Calculated properties

Compound, Space group, Case, Method, Result, expt.
CaRh4Si6, P-6m2, -, "a learned potential, harmonic, on a structure that the potential relaxed and DFT didn't", "lowest Γ-point optical phonon frequency from a machine-learned potential (negative if imaginary) 115 cm⁻¹; highest zone-centre mode wavenumber from an ML force field neglecting LO/TO splitting 382 cm⁻¹; MLIP-predicted frequency of the softest cell-doubling mode (negative for an unstable mode) -103 cm⁻¹; frequency of the most unstable phonon mode with a machine-learned interatomic potential (negative, or 0 if all modes are stable) -103 cm⁻¹; maximum phonon frequency (machine-learning potential) 398 cm⁻¹", -
RbZr3C2O2, P3m1, -, r2SCAN, "phonon-limited resistivity along the most conductive direction at 300 K 14.93 uOhm cm; ratio of the largest to the smallest principal resistivity 1400.77; r2SCAN electron-phonon resistivity at 77 K in the Ziman approximation 1.44 uOhm cm; phonon-limited (1/ρ)(dρ/dT) at T = 300 K from r2SCAN 0.48 % per K; τ_Drude (300 K, r2SCAN) 15.9 fs; Drude plasma frequency calculated with r2SCAN 3.71 eV", -
LiBaP, P-6m2, -, a constant relaxation time in r²SCAN with spin-orbit coupling, "n-type Seebeck coefficient S (CRTA, n = 10²⁰ cm⁻³, T = 600 K) -171 uV/K; p-type Seebeck coefficient S (CRTA, p = 10²⁰ cm⁻³, T = 600 K) 169 uV/K", -
KYGeS4, P21, -, r2SCAN, V/N 25.6 Å³ per atom, -
MgZrRhTl, F-43m, -, r²SCAN+rVV10, lowest Γ-point optical vibrational wavenumber 133 cm⁻¹; frequency of the highest optical mode at the Γ point (LO–TO splitting included) 294 cm⁻¹, -
BaSnS2, R-3m, -, G0W0 with spin-orbit coupling, calculated band gap 2.16 eV, "BaSnS2 (monoclinic, P21/c): band gap = 2.4 eV"
Mo3O9·H2O, Cm, -, derived from perturbation theory for the dielectric response (r²SCAN), largest principal refractive index 2.38; largest principal component of the Born dynamical charge on molybdenum 10.55 e, -
Li2Y2S3, R-3m, "wavelength: 633, thickness: 10", PBEsol, "CIELAB b* 23; CIE 1976 a,b chroma 36; fraction of incident solar radiation absorbed by a flat surface 49 %; VLT of a 10 nm film 33 %; hyperbolic window width ΔE 1.19 eV", -
KIO3 (potassium iodate), R3c, -, G0W0@r²SCAN (with r²SCAN's spin-orbit coupling added), calculated Eg^dir (G0W0+SOC) 5.04 eV; calculated G₀W₀+SOC gap difference Eg(direct) − Eg(fundamental) 0.00 eV, -
BaIn2Te4, C222, -, HSE06, calculated band gap 1.49 eV, -
Ba2TiSi2O8, P4bm, -, PBEsol, "maximum longitudinal piezoelectric stress coefficient 1.47 C m⁻²; g33,max 190.1 mV m/N; hydrostatic piezoelectric charge coefficient 6.3 pC/N; max. k_t² 13.0 %; minimum principal piezoelectric strain coefficient for a field along the polar axis -0.9 pC/N; k²_max (thickness-shear mode) 48.6 %", -
Ca(ClO2)2, C2/m, -, "HSE06, on the structure from r²SCAN+rVV10, of the electrons alone, at long wavelengths", n (HSE06) 1.737; HSE06-calculated refractive-index anisotropy Δn 0.320, -
CaZn2P2, P-3m1, "gap: HSE06, wavelength: 589, thickness: 500", "r²SCAN with independent particles and HSE06's gap, at long wavelengths", zero-frequency IPA refractive index n(0) 3.02; independent-particle birefringence Δn in the long-wavelength limit 0.002, -
NaBiS2 (sodium bismuth disulfide), C2/c, -, r2SCAN, calculated band gap 1.13 eV, "NaBiS2 (alloy, Fm-3m): band gap = 1.4 eV (nanostructure, optical absorption)"
NaCa2N, Cmcm, -, r2SCAN, formation enthalpy -0.62 eV per atom, -
SbCl5 (antimony(V) chloride), P63/mmc, -, r²SCAN+rVV10, V/N 30.6 Å³ per atom, volume = 32.43 Å³/atom (diffraction)